Simulation summary

r²SCAN predicts that monoclinic Ga2S3 (Cc) has a bulk modulus K of 38 GPa. In the lab, it shows a bulk modulus of 47 GPa (powder, high-pressure X-ray diffraction).
r2SCAN+U gives FeLiSiO4 (Pc) a calculated minimum vertical gap between the valence and conduction bands of 3.33 eV.
GGA-PBEsol predicts that FeZr3 (Cmcm) has a mean atomic volume of 19 Å³/atom. In experiments on FeZr3 (Cmcm), the volume is 20.09 Å³/atom (diffraction).
a photovoltaic cell's simulation (drift-diffusion, with HSE06's gap and AMSET on r2SCAN's bands) gives GaMgAgSe3 (C2221) (light: 520, lifetime: 1, gap: HSE06, bands: semilocal) a power conversion efficiency under 520 nm laser illumination of 51.6 %, an open-circuit photovoltage under laser excitation at 520 nm of 1.57 V, an Isc per watt of incident laser power at 520 nm of 388 mA/W and a FF (laser, λ = 520 nm) of 85 %.
r²SCAN predicts that Hf5Si3 (P63/mcm) has a rigidity modulus of 95 GPa and a Young's modulus of 235 GPa.
PBEsol+DMFT at 600 K with a fixed double counting, paramagnetic gives Fe9Cu9S16 (P-42m) a PM-state E_gap (DMFT) of 0.0 eV, a maximum root-mean-square z component of the instantaneous local moment in DMFT of 3.14 μ_B and a largest PM-state long-lived site magnetic moment along one axis calculated with DMFT of 2.97 μ_B.
r²SCAN predicts that the A15 IrNb3 (310) surface has a specific surface energy of 2.8 J m-2.
r²SCAN predicts that the MgSiO3 ilmenite (2-1-16) surface has a specific surface energy of 1.3 J m-2.
r²SCAN gives IrLa4O7 (C2/m) (remark: the magnetic order is undecided) a maximum local moment m_max of 0.06 μ_B, a magnetization of 0.01 T, an abs(P(EF)) of 12 % and a min(E_non-FM) − EFM of 2 meV per magnetic atom.
r²SCAN gives the ilmenite NaSbO3 (0001) surface (R-3) a VBM depth below vacuum of 5.6 eV.
r²SCAN predicts that Ti2In2N (P-3m1) has a crystal density of 6.89 g/cm³, an E_compound − E_competing phases of 123 meV atom⁻¹, a cohesive energy (E_coh) of 4.64 eV per atom and a D(EF) of 0.84 per eV per atom.
HSE06 predicts that CrCoLiO4 (Imma) has a maximum local moment m_max of 1.68 μ_B, a magnetization of 0.36 T and a min(E_non-FM) − EFM of 3 meV per magnetic atom.
r²SCAN predicts that the Sc2Co2O3S2 (010) surface (Imm2) (remark: perhaps lowered by a distortion) has a specific surface energy of 0.7 J m-2.
r²SCAN gives the (101) surface of HfTa3Ga2 (Fmm2) a specific surface energy of 2.4 J m-2.
a test of r2SCAN+U's magnetic order (no splitting calculated) predicts that Ni3P3O11 (P21/c) (remark: not an altermagnet) has a HSE06-calculated average altermagnetic (AM) splitting of opposite-spin bands of 0.000 eV.
r²SCAN gives the pyrochlore Hf2La2O7 (211) surface (Fd-3m) a specific surface energy of 1.9 J m-2.
r2SCAN+rVV10 gives the NaCl-type SnSe (110) surface a specific surface energy of 0.4 J m-2.
G0W0 with the Bethe-Salpeter equation (from r2SCAN) predicts that TaNbO4 (C2/m) has a lowest direct exciton energy (G0W0+BSE) of 0.88 eV and a calculated Eb of the optical-gap exciton of 0.24 eV.
r²SCAN predicts that Co7Ge (Pmm2) has an E_f of 0.0 eV per atom.
r²SCAN predicts that the V3Te2 (001) surface (I4/mmm) has a work function φ of 4.1 eV.
r²SCAN predicts that Nb3Si2 (P4/mbm) has a net magnetization of 0.0 μB/atom.
r2SCAN+rVV10 predicts that As2S5 (Fdd2) has an E_f of -0.1 eV per atom. When As2S5 (phase not stated) is measured, the formation enthalpy is -35 kcal/mol (298 K).
r²SCAN predicts that Fe3Nb2Si (P63/mmc) has a net magnetization of 0.0 μB/atom.
r²SCAN predicts that In2Ge2O7 (Fd-3m) has a calculated energy gap of 2.1 eV. When In2Ge2O7 (C2/m) is measured, the band gap is 4.43 eV.